wurtz-stannite Ag$_{2}$CdSiS$_{4}$
functional: DFT (PBEsol)
bulk modulus: 66 GPa

KGeF$_{2}$Cl (space group P2$_{1}$/m, No. 11)
functional: SevenNet-0+D3(BJ) (machine-learned potential)
bulk modulus: 14 GPa

Nb5Sn (space group Cmmm)
functional: DFT (PBEsol)
bulk modulus: 175 GPa

MnFeCo$_{2}$ (space group P4/mmm, No. 123)
functional: DFT (PBEsol)
bulk modulus: 220 GPa

aluminium antimonide
functional: r2SCAN meta-GGA
bulk modulus: 56 GPa
experiment: bulk modulus = 58.2 GPa

HfZr5Al2N2 (space group Amm2)
functional: r2SCAN meta-GGA
bulk modulus: 148 GPa

Sr$_{2}$Zn$_{2}$In$_{3}$Ga$_{3}$ (space group C2, No. 5)
functional: r2SCAN meta-GGA
bulk modulus: 50 GPa

Nb3W4 (space group R-3m)
functional: PET-MAD-S 1.6 (machine-learned potential)
bulk modulus: 181 GPa

Y$_{2}$Sc$_{2}$BiTe$_{3}$ (space group Cmmm, No. 65)
functional: HSE06 hybrid DFT
bulk modulus: 65 GPa

CaCuAs (space group I41md)
functional: DFT (PBEsol)
bulk modulus: 73 GPa

IrCo$_{3}$Si$_{2}$ (space group Pmc2$_{1}$, No. 26)
functional: MACE-MPA-0 (machine-learned potential)
bulk modulus: 237 GPa

FeNiZn2 (space group P4/mmm)
functional: DFT (PBEsol)
bulk modulus: 163 GPa

Zr3Pt2PdAlIn2 (space group Amm2)
functional: r2SCAN meta-GGA
bulk modulus: 146 GPa

ordered In$_{0.5}$Ga$_{0.5}$Sb (space group Pmc2$_{1}$, No. 26)
functional: PET-MAD-S 1.6 (machine-learned potential)
bulk modulus: 45 GPa

Cr$_{2}$Hf$_{2}$C$_{3}$ (space group R3m, No. 160)
functional: r2SCAN meta-GGA
remark: doubtful
bulk modulus: 187 GPa

Ti4C2SSe (space group P-6m2)
functional: PET-OMat-S (machine-learned potential)
bulk modulus: 169 GPa

FeCoNi$_{6}$B$_{4}$ (space group Amm2, No. 38)
functional: PET-OMat-S (machine-learned potential)
bulk modulus: 248 GPa

Pd$_{4}$Si (space group Fdd2, No. 43)
functional: MACE-MPA-0 (machine-learned potential)
bulk modulus: 127 GPa
experiment: Pd4Si (amorphous): bulk modulus = 182 GPa (293 K)

AuGeP$_{2}$ (space group I$\bar{4}$2d, No. 122)
functional: DFT (PBEsol)
bulk modulus: 90 GPa

NbVO$_{5}$ (space group Pmn2$_{1}$, No. 31)
functional: rVV10
bulk modulus: 121 GPa

Ti8C3P2N3 (space group P-3m1)
functional: GFN1-xTB (tight binding)
bulk modulus: 202 GPa

Ta$_{5}$Nb$_{4}$Ru (space group P4/mmm, No. 123)
functional: PET-MAD-S 1.6 (machine-learned potential)
bulk modulus: 140 GPa

cobalt metaborate (space group C2/c, No. 15)
functional: DFT (PBEsol)
remark: not the ground state
bulk modulus: 214 GPa

NaAg$_{2}$Cl$_{3}$ (space group I4/mmm, No. 139)
functional: PET-OMAD-S+D3(BJ) (machine-learned potential)
bulk modulus: 49 GPa